trigonal Te [P3121] by DFT (PBEsol) (remark: doubtful) -> C44 46.76 GPa, Poisson's ratio νH in the Hill approximation 0.232, polycrystalline longitudinal sound velocity 3.214 km s⁻¹, transverse elastic wave velocity in the polycrystal 1.898 km s⁻¹, Debye characteristic temperature from elastic data 197.7 K [experiment: C44 = 32.7 GPa (trigonal, single crystal, 298 K), Poisson's ratio = 0.33 (hexagonal), longitudinal speed of sound = 2610 m/s (hexagonal, 293 K), transverse speed of sound = 1.41 km/s (polycrystal, 98% dense, ultrasonic pulse-echo), Debye temperature = 152 K (calorimetric, low-temperature limit)]
Ag2 Cs2 Te4 Ti1 [P4₂/mcm, #132] by PET-MAD-S 1.6 (machine-learned potential) -> C44 11.21 GPa, Poisson's ratio νH in the Hill approximation 0.283, polycrystalline longitudinal sound velocity 2.530 km s⁻¹, transverse elastic wave velocity in the polycrystal 1.391 km s⁻¹, Debye characteristic temperature from elastic data 140.0 K
In1 N3 Sc2 [P3̄m1, #164] by SevenNet-l3i5 (machine-learned potential) -> C44 83.35 GPa, Poisson's ratio νH in the Hill approximation 0.268, polycrystalline longitudinal sound velocity 7.407 km s⁻¹, transverse elastic wave velocity in the polycrystal 4.172 km s⁻¹, Debye characteristic temperature from elastic data 603.0 K
Al3 C3 Ti1 [P6₃/mmc, #194] by PET-OMAD-S (machine-learned potential) -> C44 142.5 GPa, Poisson's ratio νH in the Hill approximation 0.212, polycrystalline longitudinal sound velocity 9.730 km s⁻¹, transverse elastic wave velocity in the polycrystal 5.882 km s⁻¹, Debye characteristic temperature from elastic data 873.7 K
B2 RuAl [Pm3̄m, #221] by DFT (r2SCAN) -> C44 136.0 GPa, Poisson's ratio νH in the Hill approximation 0.274, polycrystalline longitudinal sound velocity 6.889 km s⁻¹, transverse elastic wave velocity in the polycrystal 3.846 km s⁻¹, Debye characteristic temperature from elastic data 538.5 K [experiment: Poisson's ratio = 0.28 (polycrystal, experimental column of Table 8)]
RuCuAl2 [P4/mmm] by SevenNet-0 (machine-learned potential) -> C44 35.69 GPa, Poisson's ratio νH in the Hill approximation 0.418, polycrystalline longitudinal sound velocity 5.504 km s⁻¹, transverse elastic wave velocity in the polycrystal 2.070 km s⁻¹, Debye characteristic temperature from elastic data 296.3 K
La2VAlO6 [P4/mmm] by MACE-MPA-0 (machine-learned potential) -> C44 84.21 GPa
Zn4TeSe2S [P-42m] by PET-OMat-S+D3(BJ) (machine-learned potential) -> C44 38.10 GPa, Poisson's ratio νH in the Hill approximation 0.308, polycrystalline longitudinal sound velocity 4.310 km s⁻¹, transverse elastic wave velocity in the polycrystal 2.272 km s⁻¹, Debye characteristic temperature from elastic data 265.4 K
face-centered cubic Pd by DFT (PBE) -> C44 64.32 GPa, Poisson's ratio νH in the Hill approximation 0.382, polycrystalline longitudinal sound velocity 4.444 km s⁻¹, transverse elastic wave velocity in the polycrystal 1.945 km s⁻¹, Debye characteristic temperature from elastic data 263.6 K [experiment: C44 = 71.2 GPa (fcc, 0 K), Poisson's ratio = 0.39 (polycrystal, 295 K), longitudinal speed of sound = 4.68 km/s, transverse speed of sound = 1900 m/s (fcc), Debye temperature = 275 K (fcc, 298 K, calorimetric)]
ordered HgS₀.₇₅Se₀.₂₅ [P3m1, #156] by Stillinger-Weber (force field) -> C44 20.44 GPa, Poisson's ratio νH in the Hill approximation 0.341, polycrystalline longitudinal sound velocity 3.461 km s⁻¹, transverse elastic wave velocity in the polycrystal 1.700 km s⁻¹, Debye characteristic temperature from elastic data 192.2 K
Ge3 Hf3 N8 [P6̄, #174] by PET-OMAD-S+D3(BJ) (machine-learned potential) -> C44 33.46 GPa, Poisson's ratio νH in the Hill approximation 0.379, polycrystalline longitudinal sound velocity 4.964 km s⁻¹, transverse elastic wave velocity in the polycrystal 2.189 km s⁻¹, Debye characteristic temperature from elastic data 303.3 K
Ge1 Li2 Mo1 S6 [R3̄, #148] by PET-MAD-S 1.6 (machine-learned potential) -> C44 26.97 GPa, Poisson's ratio νH in the Hill approximation 0.278, polycrystalline longitudinal sound velocity 5.251 km s⁻¹, transverse elastic wave velocity in the polycrystal 2.910 km s⁻¹, Debye characteristic temperature from elastic data 370.9 K
B2 W₀.₅Mo₀.₅ by DFT (PBE) -> C44 124.2 GPa, Poisson's ratio νH in the Hill approximation 0.292, polycrystalline longitudinal sound velocity 5.643 km s⁻¹, transverse elastic wave velocity in the polycrystal 3.060 km s⁻¹, Debye characteristic temperature from elastic data 404.1 K
ordered Sc₀.₅In₀.₅N [P6̄m2, #187] by PET-OMat-S (machine-learned potential) -> C44 95.03 GPa
Cl1 N1 Pt2 [P4̄m2, #115] by optB88-vdW -> C44 28.64 GPa, Poisson's ratio νH in the Hill approximation 0.376, polycrystalline longitudinal sound velocity 3.866 km s⁻¹, transverse elastic wave velocity in the polycrystal 1.721 km s⁻¹, Debye characteristic temperature from elastic data 230.2 K
Ruddlesden-Popper Sr₂TiO₄ [I4/mmm, #139] by rigid-ion Morse (force field) -> C44 48.46 GPa